Calculated properties

crystal  symmetry  system  method  computed band gap [eV]  expt.
GeBi3O7  C222_1  in the SnBi3O7 lattice  DFT (PBEsol)  0.00  -
Rb4NaLiB2P4  Cm  on the lattice of K4NaLiB2P4  WC  1.70  -
ScSi2  Cmcm  -  DFT (LDA)  0.00  -
Au2HfSe3  C2/m  -  hybrid DFT (HSE06)  1.15  -
C18H10Cl2O2S2  P-1  at 8 gigapascals  DD-RSH-CAM  2.35  C18H10Cl2O2S2 (P-1) at ambient pressure: optical gap 2.08 eV (295 K, optical spectroscopy)
InSeBr  P3m1  -  rev-vdW-DF2  1.48  -
BaSrNi2Rh4In8  P2/m  -  HISS+SOC  0.00  -
Zr3NbGa2C2  P-3m1  P-3m1 ordered phase, 17% dissimilar pairs  DFT (r2SCAN)  0.00  -
Cu3CS4  I-42m  -  DFT (PBEsol)  0.00  -
C2H8N6NiS2  P2_1/c  at 2 gigapascals  hybrid DFT (HSE06)  3.25  -
Co2AuCu2In  P3m1  at 8 GPa  r2SCAN-L  0.00  -
GaNbO4  C2/m  biaxial ε∥ = +3%, (001) plane  hybrid DFT (HSE06)  5.03  -
Cu8SnGe  P422  +1% uniaxial strain parallel to [110]  DFT (LDA)  0.00  -
InGaAl5P7  R3m  biaxial ε∥ = +1%, (0001) plane  SCAN+rVV10  1.48  -
Ba2CuSi2O7  P-42_1m  at 6 gigapascals  AK13  1.07  -
CuNCO  Cm  +1.2% uniaxial strain parallel to [010]  r2SCANh  3.41  -
Ga2CrTeO8  Cmmm  biaxial ε∥ = -2.4%, (001) plane  hybrid DFT (HSE06)  2.19  -
Ga4As3N  Pm-3m  -  DFT (PBEsol)  0.00  -
ScAgHfS4  Imma  -2% uniaxial strain parallel to [010]  hybrid DFT (HSE06)  1.65  -
UAl2  Fd-3m  +1% uniaxial strain along [001]  HISS  0.00  unstrained UAl2 (Fd-3m): band gap 0 eV (a metal, no gap)
Cd3PbTe4  Pm-3m  -  hybrid DFT (HSE06)  0.00  -
Si  P4_2/mnm  -  hybrid DFT (HSE06)  1.90  Si (Fd-3m): band gap 1.11 eV (indirect)
ScInC3N6  Cm  -  DFT (PBEsol)  1.49  -
B5P2AsSb2  R3m  R3m order with 0% unlike pairs  hybrid DFT (HSE06)  1.00  -
Y2ScGaN4  I-4m2  -  hybrid DFT (HSE06)  1.69  -
BaMg2GaO4F  I4/mcm  -  PBEsol+D3(BJ)  3.13  -
Ti2Nb4Ni9  Cm  -  r2SCAN+rVV10  0.00  -
CaCoSn2  P4/nmm  at 6 gigapascals  hybrid DFT (HSE06)  0.00  -
CuAu-type CuGaS2  -  -  BEEF-vdW  0.66  CuGaS2 (chalcopyrite, I-42d): band gap 2.4 eV (direct)
Na3Ba2SrAsSb2  Amm2  -  PBE0  2.05  -
CrIr2Zn  P4/mmm  -  LDA (VWN)  0.00  -
HfZr3S8  C2/m  strained +5.4% in shear between [010] and [100]  HSE06@PBE  1.82  -